Calculations on tetragonal LaIrIn₅ [P4/mmm] (under biaxial strain of -0.8% in the (001) plane) with PBEsol yield a density of states within about 0.2 eV of the Fermi level of 0.324 states/eV per atom, an energy relative to the unstrained cell of 1.403 meV/atom and a mean in-plane stress, positive in tension of -1.184 GPa.
With PBEsol+U, we obtain for tetragonal CaPbTi₂O₆ [P4/mmm] (external pressure of 4 GPa) a calculated band gap of 1.8 eV.
Calculations on LaIrSi3 [I4mm] (-2.25% biaxial strain in the (110) plane) with PBEsol (remark: without LO-TO splitting) yield a top optical phonon of 407 cm-1.
With PBE+D3(BJ), we obtain for α-beryllium chloride a lattice constant a of 5.188 Å, a lattice constant b of 9.802 Å, a lattice constant c of 5.193 Å, a density of 2.010 g/cm³, a mean distance to the nearest neighbour of 2.027 Å and a shortest distance from Be to another atom of 2.027 Å. Experimentally, BeCl2 (Ibam) has a = 5.285, b = 9.807, c = 5.227 Å (diffraction, on the paper's own axes) and a density of 1.9 g/cm³ (orthorhombic).
With HSE06, we obtain for trigonal CaZnAsI [P3m1] a calculated band gap of 0.5 eV.
With PBE, we obtain for HfSnSi2O8 [I-4m2] a volume of 11 Å³/atom.
With AM05, we obtain for rhombohedral SrCu₄CTe [R3m] a volume of 16 Å³/atom.
Calculations on trigonal ordered Cd₀.₂₅Hg₀.₂₅Zn₀.₅S [P3m1] (under biaxial strain of +2% in the (0001) plane) with HSE06@PBE yield a calculated smallest direct gap of 1.676 eV.
With PW91, we obtain for filled skutterudite LaFe₄P₁₂ (-2.4% [111] uniaxial strain, lateral dimensions fixed) a density of states within about 0.4 eV of the Fermi level of 0.299 states/eV per atom.
Calculations on trigonal ordered Mg₀.₅Cd₀.₅CuO₂ [P3m1] with SevenNet-0 (machine-learned potential) yield an energy of formation of -1.1 eV/atom.
Calculations on trigonal Ta₂Si₃C₅ [P3m1] with LAK yield a density of states within about 0.2 eV of the Fermi level of 0.167 states/eV per atom.
Calculations on cubic WRe [Pm3̄m] with MACE-MPA-0 (machine-learned potential) (remark: without LO-TO splitting) yield a top optical phonon of 97 cm-1.
Calculations on cubic Cs₂MnCl₆ [Fm3̄m] with PBEsol yield a Poisson's ratio (Hill average) of 0.270, a longitudinal speed of sound in a polycrystal of 2.478 km/s, a transverse speed of sound in a polycrystal of 1.391 km/s and an elastic Debye temperature of 150.5 K.
Calculations on tetragonal ordered SnZr₀.₅Ti₀.₅O₃ [P4mm] with PBEsol yield a calculated smallest direct gap of 2.296 eV.
With PBEsol, we obtain for cubic Ca₂MgOsO₆ [Fm3̄m] a density of 5.588 g/cm³, a mean distance to the nearest neighbour of 2.076 Å, a lattice constant a of 7.744 Å and a mean distance from the Ca site to its 12 nearest neighbours of 2.738 Å.
With r2SCAN, we obtain for rhombohedral ordered Mg₀.₅Hg₀.₅S [R3m] (under biaxial strain of -1.2% in the (0001) plane) a calculated smallest direct gap of 1.189 eV.
Calculations on hexagonal KSrCO₃F [P6̄m2] with PET-OMat-S+D3(BJ) (machine-learned potential) yield a volume of 16 Å³/atom. As measured, KSrCO3F (P-6m2) has a volume of 16.07 Å³/atom (293 K, diffraction).
Calculations on rhombohedral AuAg₃In [R3m] (under biaxial strain of +0.75% in the (0001) plane) with r2SCAN (remark: doubtful) yield a density of states within about 0.2 eV of the Fermi level of 0.315 states/eV per atom and an energy relative to the unstrained cell of 0.697 meV/atom.
With PBEsol, we obtain for wurtzite zinc telluride [P6₃mc] a shear modulus (Hill average) of 23.97 GPa, a Young's modulus (Hill average) of 62.12 GPa, an elastic constant C11 of 85.04 GPa, an elastic constant C12 of 37.54 GPa and an elastic constant C13 of 27.46 GPa. Measurements on ZnTe (F-43m) find a shear modulus of 23 GPa (polycrystal, 298 K) and a Young's modulus of 61.1 GPa.
Calculations on tetragonal gold [I4/mmm] with AM05 yield a volume of 17 Å³/atom. Experimentally, Au (Fm-3m) has a volume of 16.96 Å³/atom (diffraction).
With PBEsol, we obtain for an atomically thin sheet of indium monosulfide a mean distance to the nearest neighbour of 2.517 Å, a height between the outermost atoms of 5.153 Å, a lattice constant a of 3.844 Å and a mean distance from the S site to its 3 nearest neighbours of 2.517 Å.
With PBEsol, we obtain for tetragonal InScAl₂O₆ [I4̄2m] (using the YScAl₂O₆ cell parameters) a mean distance to the nearest neighbour of 1.934 Å and a mean distance from the In site to its 8 nearest neighbours of 2.400 Å.
With PET-OMat-S (machine-learned potential), we obtain for hexagonal NiAg [P6̄m2] an elastic constant C44 of 38.61 GPa, a Poisson's ratio (Hill average) of 0.327, a longitudinal speed of sound in a polycrystal of 4.508 km/s, a transverse speed of sound in a polycrystal of 2.287 km/s and an elastic Debye temperature of 314.7 K.
With PBE, we obtain for rhombohedral TiMo [R3̄m] (external pressure of 3 GPa) a volume of 16 Å³/atom.